Calculated properties

crystal & space group & functional & average volume per atom [A^3/atom] & experimental value \\
\hline
CoB & #221 & DFT (PBE) & 7.6 & CoB (Pnma): volume 7.86 Å³/atom (diffraction) \\
W$_{2}$CSi & #187 & DFT (PBEsol) & 12.4 & - \\